Computed values

Formula	Symmetry	System	Theory	Result	lab value
Ir4EuC4	P4_2/nmc	-	PBE+U	lattice constant a 5.092 angstrom; c-axis lattice parameter 10.51 angstrom	-
Ga7N2P5	R3m	-	DFT (PBEsol)	lattice constant a 3.671 angstrom; c-axis lattice parameter 62.96 angstrom; mass density 4.548 g/cm3; average nearest-neighbor distance ⟨dNN⟩ 2.185 angstrom; min. Ga–1NN distance 1.934 angstrom; longest center-to-vertex distance in the Ga coordination polyhedron 2.347 angstrom	-
CdPbSe2O6	Pm	-	DFT (PBEsol)	lattice constant a 4.296 angstrom; b-axis lattice constant 5.519 angstrom; c-axis lattice parameter 6.468 angstrom; mass density 6.577 g/cm3; average nearest-neighbor distance ⟨dNN⟩ 1.878 angstrom; β (conventional cell) 109.2 °	-
Mo3WTe8	Pmm2	-2% biaxial strain in the (010) plane	rVV10	lattice constant a 3.526 angstrom; b-axis lattice constant 14.39 angstrom; c-axis lattice parameter 6.109 angstrom; mass density 7.991 g/cm3; average nearest-neighbor distance ⟨dNN⟩ 2.753 angstrom; min. Mo–1NN distance 2.752 angstrom	-
AlBN2	C2/m	-	rVV10	lattice constant a 13.74 angstrom; b-axis lattice constant 2.772 angstrom; c-axis lattice parameter 5.018 angstrom; mass density 2.390 g/cm3; average nearest-neighbor distance ⟨dNN⟩ 1.541 angstrom; β (conventional cell) 106.8 °	-
Ni4CoFe5	P2/m	+0.5% biaxial strain in the (001) plane	DFT (PBEsol)	lattice constant a 4.335 angstrom; b-axis lattice constant 2.473 angstrom; c-axis lattice parameter 10.21 angstrom; mass density 8.793 g/cm3; average nearest-neighbor distance ⟨dNN⟩ 2.467 angstrom; min. Ni–1NN distance 2.466 angstrom	-
Pb3SeTe2	P-3m1	at 2 GPa	DFT (PBE)	lattice constant a 4.491 angstrom; c-axis lattice parameter 10.99 angstrom; mass density 8.266 g/cm3; average nearest-neighbor distance ⟨dNN⟩ 3.153 angstrom; min. Pb–1NN distance 3.087 angstrom; longest center-to-vertex distance in the Pb coordination polyhedron 3.222 angstrom	-
Al2YLaO6	R32	-	DFT (PBE)	lattice constant a 5.362 angstrom; c-axis lattice parameter 13.00 angstrom; mass density 5.813 g/cm3; average nearest-neighbor distance ⟨dNN⟩ 2.003 angstrom; min. La–1NN distance 2.415 angstrom; longest center-to-vertex distance in the La coordination polyhedron 2.415 angstrom	-
Bi2Te3 (dibismuth tritelluride)	R-3m	+2.4% biaxial strain in the (0001) plane	PBE+D3(BJ)	lattice constant a 4.493 angstrom; c-axis lattice parameter 29.47 angstrom; mass density 7.743 g/cm3; average nearest-neighbor distance ⟨dNN⟩ 3.124 angstrom; min. Te–1NN distance 3.090 angstrom; longest center-to-vertex distance in the Te coordination polyhedron 3.262 angstrom	unstrained Bi2Te3 (tetradymite, R-3m): density = 7.73 g/cm³; unstrained Bi2Te3 (trigonal, R-3m): a = 4.38 Å
Mn8Y2HoGe6	Fmmm	-	DFT (PBE)	lattice constant a 5.465 angstrom; b-axis lattice constant 9.531 angstrom; c-axis lattice parameter 21.60 angstrom	-
BAlAsSb	P3m1	at 4 GPa	DFT (PBEsol)	lattice constant a 3.758 angstrom; c-axis lattice parameter 25.58 angstrom; mass density 4.979 g/cm3; average nearest-neighbor distance ⟨dNN⟩ 2.281 angstrom	-
Li2F	P-3m1	+0.8% uniaxial strain along [11-20]	DFT (PBEsol)	lattice constant a 2.853 angstrom; c-axis lattice parameter 5.019 angstrom; mass density 1.535 g/cm3; average nearest-neighbor distance ⟨dNN⟩ 2.011 angstrom; min. Li–1NN distance 2.011 angstrom; longest center-to-vertex distance in the Li coordination polyhedron 2.025 angstrom	-
21R-carborundum	-	+1.2% biaxial strain in the (0001) plane	DFT (PBE)	lattice constant a 3.132 angstrom; c-axis lattice parameter 53.02 angstrom; mass density 3.104 g/cm3; average nearest-neighbor distance ⟨dNN⟩ 1.902 angstrom; min. Si–1NN distance 1.900 angstrom; longest center-to-vertex distance in the Si coordination polyhedron 1.914 angstrom	unstrained SiC (21R, R3m): a = 3.08, c = 52.89 Å; unstrained SiC (phase not stated): density = 3.16 g/cm³ (ceramic, 293 K, sintered)
RuCo3	P-6m2	at 20 GPa	DFT (PBEsol)	lattice constant a 2.500 angstrom; c-axis lattice parameter 7.756 angstrom; mass density 10.99 g/cm3; average nearest-neighbor distance ⟨dNN⟩ 2.392 angstrom; mean Ru-site bond distance (CN = 12) 2.485 angstrom	-
HfSn3F10	Pmmm	at 3 GPa	DFT (PBE)	lattice constant a 3.738 angstrom; b-axis lattice constant 6.749 angstrom; c-axis lattice parameter 7.499 angstrom; mass density 6.360 g/cm3; average nearest-neighbor distance ⟨dNN⟩ 2.312 angstrom; min. Hf–1NN distance 2.063 angstrom	-
TiHfSr2O6	Amm2	started as Amm2	r2SCAN meta-GGA	lattice constant a 7.951 angstrom; b-axis lattice constant 5.724 angstrom; c-axis lattice parameter 5.768 angstrom; mass density 6.295 g/cm3; average nearest-neighbor distance ⟨dNN⟩ 2.078 angstrom	-
Al2CuCo	P4/mmm	at 7.5 GPa	DFT (PBEsol)	lattice constant a 2.807 angstrom; c-axis lattice parameter 5.860 angstrom; mass density 6.345 g/cm3; average nearest-neighbor distance ⟨dNN⟩ 2.444 angstrom; min. Al–1NN distance 2.420 angstrom; longest center-to-vertex distance in the Al coordination polyhedron 2.807 angstrom	-
SrMn2As2	P-3m1	+0.8% biaxial strain in the (0001) plane	DFT (PBE)	lattice constant a 4.255 angstrom; c-axis lattice parameter 7.253 angstrom; mass density 5.072 g/cm3; average nearest-neighbor distance ⟨dNN⟩ 2.585 angstrom; min. Sr–1NN distance 3.168 angstrom; longest center-to-vertex distance in the Sr coordination polyhedron 3.168 angstrom	unstrained SrMn2As2 (trigonal CaAl2Si2-type, P-3m1): a = 4.296, c = 7.3 Å (300 K, hexagonal setting, powder XRD Rietveld)
VTaN2	Pmm2	-3% uniaxial strain along [100]	DFT (PBE)	lattice constant a 2.705 angstrom; b-axis lattice constant 2.883 angstrom; c-axis lattice parameter 4.950 angstrom; mass density 11.18 g/cm3; average nearest-neighbor distance ⟨dNN⟩ 2.123 angstrom; min. N–1NN distance 2.104 angstrom	-
m-zirconium(IV) oxide	-	-	DFT (PBE)	lattice constant a 5.190 angstrom; b-axis lattice constant 5.243 angstrom; c-axis lattice parameter 5.379 angstrom; mass density 5.673 g/cm3; average nearest-neighbor distance ⟨dNN⟩ 2.094 angstrom; β (conventional cell) 99.68 °	a = 5.147, b = 5.204, c = 5.313 Å (X-ray powder diffraction, on the paper's own axes), density = 5.7 g/cm³ (monoclinic)
IrCoSr3O6	C2/c	-	PBE+U	lattice constant a 9.390 angstrom; b-axis lattice constant 9.654 angstrom; c-axis lattice parameter 6.775 angstrom; β (conventional cell) 92.20 °	-
TaSe2 (tantalum(IV) selenide)	P6_3/mmc	+0.75% biaxial strain in the (0001) plane	PBE+D3(BJ)	lattice constant a 3.451 angstrom; c-axis lattice parameter 12.66 angstrom; mass density 8.621 g/cm3; average nearest-neighbor distance ⟨dNN⟩ 2.601 angstrom; min. Se–1NN distance 2.601 angstrom; longest center-to-vertex distance in the Se coordination polyhedron 2.601 angstrom	unstrained TaSe2 (2H, P63/mmc): density = 8.66 g/cm³; unstrained TaSe2 (P63/mmc): a = 3.436 Å (powder XRD)
L11 PdPt	R-3m	-	DFT-LDA	lattice constant a 2.733 angstrom; c-axis lattice parameter 13.44 angstrom; mass density 17.28 g/cm3; average nearest-neighbor distance ⟨dNN⟩ 2.733 angstrom; min. Pd–1NN distance 2.733 angstrom; longest center-to-vertex distance in the Pd coordination polyhedron 2.740 angstrom	-
δ-AuSn	P63/mmc	at 4 GPa	DFT (PBEsol)	lattice constant a 4.272 angstrom; c-axis lattice parameter 5.485 angstrom; mass density 12.09 g/cm3; average nearest-neighbor distance ⟨dNN⟩ 2.782 angstrom; min. Au–1NN distance 2.743 angstrom; longest center-to-vertex distance in the Au coordination polyhedron 2.822 angstrom	AuSn (NiAs (B8) type, P63/mmc) at ambient pressure: a = 4.323, c = 5.523 Å (powder, X-ray diffraction); AuSn (δ, NiAs type, P63/mmc) at ambient pressure: density = 11.74 g/cm³
SnMg4GeSi2N8	P1	+1% uniaxial strain along [001]	DFT (PBEsol)	lattice constant a 5.143 angstrom; b-axis lattice constant 5.452 angstrom; c-axis lattice parameter 6.703 angstrom; mass density 4.036 g/cm3; average nearest-neighbor distance ⟨dNN⟩ 1.871 angstrom; min. N–1NN distance 1.738 angstrom	-
PdCuAuSn	Pmm2	-	r2SCAN meta-GGA	lattice constant a 4.508 angstrom; b-axis lattice constant 5.990 angstrom; c-axis lattice parameter 4.852 angstrom; mass density 12.31 g/cm3; average nearest-neighbor distance ⟨dNN⟩ 2.754 angstrom; min. Pd–1NN distance 2.739 angstrom	-
CoZnTlF6	P-31c	-	PBE+U	lattice constant a 5.609 angstrom; c-axis lattice parameter 9.040 angstrom	-
NaInClI	R3m	at 2 GPa	DFT (PBE)	lattice constant a 4.306 angstrom; c-axis lattice parameter 22.65 angstrom; mass density 4.111 g/cm3; average nearest-neighbor distance ⟨dNN⟩ 3.001 angstrom; mean In-site bond distance (CN = 6) 3.276 angstrom	-
Zn3Cd2S3Se2	R3m	+1.5% uniaxial strain along [0001]	r2SCAN meta-GGA	lattice constant a 4.001 angstrom; c-axis lattice parameter 50.35 angstrom; mass density 4.818 g/cm3; average nearest-neighbor distance ⟨dNN⟩ 2.399 angstrom; min. Cd–1NN distance 2.521 angstrom; longest center-to-vertex distance in the Cd coordination polyhedron 2.659 angstrom	-
TaNb4N5	Amm2	+1.6% biaxial strain in the (010) plane	DFT (PBEsol)	lattice constant a 2.905 angstrom; b-axis lattice constant 2.906 angstrom; c-axis lattice parameter 25.80 angstrom; mass density 9.494 g/cm3; average nearest-neighbor distance ⟨dNN⟩ 2.228 angstrom; min. Ta–1NN distance 2.223 angstrom	-
Ti2LiNaO4	C2/m	-2% biaxial strain in the (001) plane	DFT (PBEsol)	lattice constant a 10.39 angstrom; b-axis lattice constant 2.862 angstrom; c-axis lattice parameter 5.122 angstrom; mass density 4.183 g/cm3; average nearest-neighbor distance ⟨dNN⟩ 2.055 angstrom; min. O–1NN distance 2.012 angstrom	-
orthorhombic germanium(II) sulfide	Pnma	-1% uniaxial strain along [010]	rev-vdW-DF2	lattice constant a 10.56 angstrom; b-axis lattice constant 3.650 angstrom; c-axis lattice parameter 4.314 angstrom; mass density 4.180 g/cm3; average nearest-neighbor distance ⟨dNN⟩ 2.457 angstrom; min. Ge–1NN distance 2.457 angstrom	GeS (Pnma): a = 10.44, b = 3.65, c = 4.3 Å (diffraction, on the paper's own axes); unstrained GeS (orthorhombic, Pnma): density = 4.24 g/cm³ (single crystal, calculated from X-ray cell)